CoNiCs₂O₄ in C2 by r2SCAN+U => calculated band gap E_g 1.43 eV
Au₄Zr₈C₃ in R-3m by r²SCAN => calculated density 9.41 g/cm³, cohesive energy of the solid 6.10 eV per atom, total DOS at the Fermi energy 0.67 per eV per atom
Mn₃Sr₅As₂F₁₀ in Cm by r2SCAN+U => energy above the convex hull of competing phases -8 meV atom⁻¹
AuCsO₂ in Cmcm by r²SCAN => heat of formation -0.87 eV per atom
Be₄CaBaN₄ in I422 by r2SCAN+rVV10 => magnetization M 0.00 μ_B/atom
TiLiNaO₃ in C2/c by HSE06 => heat of formation -2.53 eV per atom
ZnB2S4 in I-4 by r²SCAN => V/N 15.7 Å³ per atom
cubic double perovskite OsCrSr₂O₆ by PBE => magnetization M 0.00 μ_B/atom; vs observed: OsCrSr2O6 (R-3): saturation moment per atom 0.022 μB (polycrystal, 4.5 K, vibrating-sample magnetometry up to 35 T)
scheelite-type sodium periodate by HSE06 => calculated direct band gap 3.90 eV
MoBO₄ in I4₁/amd by r²SCAN => K_0 261 GPa
SrRh4SbAs2 in P4/mmm, no spin by r²SCAN => calculated density 8.36 g/cm³, cohesive energy of the solid 4.70 eV per atom, total DOS at the Fermi energy 0.35 per eV per atom
SnInTi₄N₂ in P-6m2 by r²SCAN => heat of formation -1.18 eV per atom
NiWO4 in P2/c by r2SCAN+U => calculated direct band gap 3.19 eV; vs observed: NiWO4 (P2/c): smallest direct gap 3.0 eV (nanostructure, UV-Vis-NIR absorbance)
shandite-type Tl₂Rh₃S₂ by r²SCAN => magnetization M 0.00 μ_B/atom
AlTeI₇ in P-1 by r2SCAN+D4 => heat of formation -0.41 eV per atom
CrMgK₂F₆ in Pmc2₁ by r2SCAN+U => magnetization M 0.00 μ_B/atom
P3N3Br8 in Cm by r2SCAN+D4 => calculated density 3.17 g/cm³, energy above the convex hull of competing phases 55 meV atom⁻¹
Cs3CoO3(O2) in P-1 by r2SCAN+U => calculated density 4.44 g/cm³
manganese tetrafluoride (MnF₄) in P-42₁m by r2SCAN+U => calculated band gap E_g 2.69 eV
Co2TaGa in Fm-3m by r²SCAN => largest atom-resolved magnetic moment 1.16 μ_B, net magnetization 0.45 T, spin polarization ratio at the Fermi energy (absolute value) 100 %, E(lowest non-FM order) − E(FM) 127 meV per magnetic atom
FeMgH₄ in Cmcm by r²SCAN => calculated density 3.32 g/cm³, energy above the convex hull of competing phases 141 meV atom⁻¹, cohesive energy of the solid 2.72 eV per atom
CaRbAs in Pnma by HSE06 => calculated band gap E_g 2.27 eV
barium vanadium sulfide (BaVS₃) in P2₁/c by r²SCAN => magnetization M 0.40 μ_B/atom
Li₂KP in Pmmn by HSE06 => magnetization M 0.00 μ_B/atom
Tl2V2Br5F in P-1 by r2SCAN+U+rVV10 => V/N 26.8 Å³ per atom
MnInAs in P4/nmm, transition: Néel by PBE linear response => Weiss temperature from linear-response exchange parameters -921 K
Sn₆Au₃La₂ in I4mm by r²SCAN => V/N 26.0 Å³ per atom
WMnO₅ in P-1 by r2SCAN+U => calculated density 7.22 g/cm³, energy above the convex hull of competing phases 68 meV atom⁻¹
PtCaGe in P2₁3 by r²SCAN => magnetization M 0.00 μ_B/atom
AuSe₂Cl in Cmcm by HSE06 => calculated band gap E_g 0.00 eV
ReCdF₆ in R-3 by r²SCAN => calculated density 5.87 g/cm³, cohesive energy of the solid 4.12 eV per atom
PtNdGe in Imm2 by PBE => calculated density 10.78 g/cm³, total DOS at the Fermi energy 0.65 per eV per atom